Computed values

| Compound | Space group | System | observed | Functional | Volume [Å³ per atom] |
|---|---|---|---|---|---|
| ZrTi<sub>3</sub>Si<sub>3</sub>Ge | No. 6 | (001)-plane biaxial strain: -1.6% | - | DFT (PBEsol) | 15 |
| zinc-blende gallium monoarsenide | - | - | volume 22.59 Å³/atom (diffraction) | PBEsol+D3 | 23 |
| magnesium titanium trioxide | No. 167 | - | MgTiO3 (R-3): volume 10.26 Å³/atom (diffraction) | MACE-MPA-0 (machine-learned potential) | 11 |
| B2 PdAl | Pm-3m | - | - | DFT (PBEsol) | 14 |